DFT results

## VCoSi [Pnma], (100) surface, 11.9 Å film
DFT-PBE results
computed VBM–CBM gap: 0.00 eV

## Ta₂AsPO₁₀ [C2, no. 5]
DFT-PBEsol results
computed VBM–CBM gap: 3.64 eV

## SrBaO₄ (100) [Pmn2₁, no. 31], 7.6 Å thick film
HSE06@PBE results
computed VBM–CBM gap: 3.91 eV

## Bi₂Te₃ (bismuth telluride) [R-3m, no. 166], 2D form, N = 3 layers
HSE06+D3(BJ) results
computed VBM–CBM gap: 0.76 eV
experimental value: Bi2Te3 (rhombohedral tetradymite, R-3m): band gap 0.14 eV (film, 10 layers, 300 K, ARPES)

## AlGaN₂, (11-20) slab, approx. thickness 8 Å, In instead of the outermost Ga
DFT (r2SCAN) results
computed VBM–CBM gap: 1.58 eV

## Ge₂SiN₄ [Pm, no. 6]
DFT-PBEsol results
computed VBM–CBM gap: 2.85 eV

## beta′-ZnAg
DFT (r2SCAN) results
computed VBM–CBM gap: 0.00 eV
experimental value: ZnAg (phase not stated): band gap 0 eV (metallic, no gap)

## Pt₂S₂SeTe [Cm, no. 8]
DFT (LDA) results
computed VBM–CBM gap: 0.00 eV

## Mg5Zn2O7 [C2/m], (001) surface, 13.2 Å film
PBE+D3 results
computed VBM–CBM gap: 1.97 eV

## SnPbO₂ [P4mm, no. 99]
rev-vdW-DF2 results
computed VBM–CBM gap: 0.74 eV

## α-Ga2O3 [R-3c]
PBE0@PBE results
computed VBM–CBM gap: 4.77 eV
experimental value: band gap 5.1 eV (α, corundum)

## CdZn₂S₃ (100) [Cmc2₁, no. 36], 5.9 Å thick film
HSE06@PBE results
computed VBM–CBM gap: 3.68 eV

## AlInS₃ [Cm, no. 8], 2D form, N = 2 layers
HSE06@PBE results
computed VBM–CBM gap: 1.95 eV

## Bi₂LaLi₃, (10-10) slab, approx. thickness 12 Å, Cu instead of the outermost Li
hybrid DFT (HSE06) results
remark: doubtful: the step to a band edge, which was taken from another method's bands, may not hold here
computed VBM–CBM gap: 0.35 eV

## Al₂CTe (11-20) [R3m, no. 160], 7.3 Å thick film
DFT-PBEsol results
computed VBM–CBM gap: 0.79 eV

## ZnBeSe₂ (11-20) [P3m1, no. 156], 3.9 Å thick film
DFT-PBE results
computed VBM–CBM gap: 3.30 eV

## BiSbSeTe₂ [C2/m, no. 12], 2D form, N = 2 layers
HSE06@PBE results
computed VBM–CBM gap: 0.69 eV

## RhPtPb4 [Cmme]
DFT-PBEsol results
computed VBM–CBM gap: 0.00 eV

## 3R-tungsten disulfide [R3m, no. 160]
GW (G0W0@PBE) results
computed VBM–CBM gap: 1.30 eV
experimental value: optical gap 2.07 eV (3R)

## IrPd3 [P-3m1]
DFT (LDA) results
computed VBM–CBM gap: 0.00 eV

## Cd₂MgO₃ [Cm, no. 8]
HSEsol results
computed VBM–CBM gap: 1.76 eV

## Na₈Se₃S [Pm-3m, no. 221]
HSE06@PBE results
computed VBM–CBM gap: 3.06 eV

## InTl (10-10) [R-3m, no. 166], 6.0 Å thick film
DFT-PBE results
computed VBM–CBM gap: 0.00 eV
experimental value: bulk InTl (phase not stated): band gap 0 eV (a metal, no gap)

## Sn₂CoMn (110) [Fm-3m, no. 225], 6.7 Å thick film
DFT-PBEsol results
remark: not the ground state
computed VBM–CBM gap: 0.00 eV

## GaZn₂Ni₃ (110) [P4/mmm, no. 123], 5.9 Å thick film
DFT (r2SCAN) results
computed VBM–CBM gap: 0.00 eV

## reidite (zirconium silicate), (001) surface, 10.5 Å thick film
HSE06@PBE results
computed VBM–CBM gap: 6.23 eV
experimental value: bulk ZrSiO4 (I41/amd): band gap 7.1 eV (estimate from synchrotron-excited luminescence spectra)

## 3R-molybdenum disulfide, 2D form, N = 4 layers
HSE06@PBE results
computed VBM–CBM gap: 1.54 eV

## Si₅C₃Ge₂ (100) [C2, no. 5], 7.6 Å thick film
DFT (LDA) results
remark: doubtful: the gap is so narrow that the bands may be crossed or inverted
computed VBM–CBM gap: 0.06 eV

## zircon-type lutetium phosphate
HSE06@PBE results
computed VBM–CBM gap: 8.00 eV
experimental value: band gap 8.27 eV (approximate value)

## PtS₂ (platinum disulfide) [P-3m1, no. 164], 2D form, N = 2 layers
HSE03 results
computed VBM–CBM gap: 1.22 eV
experimental value: PtS2 (1T layered, P-3m1): band gap 1.03 eV (few layers, film, 3.8 nm, 77 K, STS)

## SnZnCo₂ (110) [P4/mmm, no. 123], 4.3 Å thick film
DFT-PBE results
computed VBM–CBM gap: 0.00 eV

## BiIn₃Pd₄Au₈ [I4/mmm, no. 139]
DFT-PBEsol results
computed VBM–CBM gap: 0.00 eV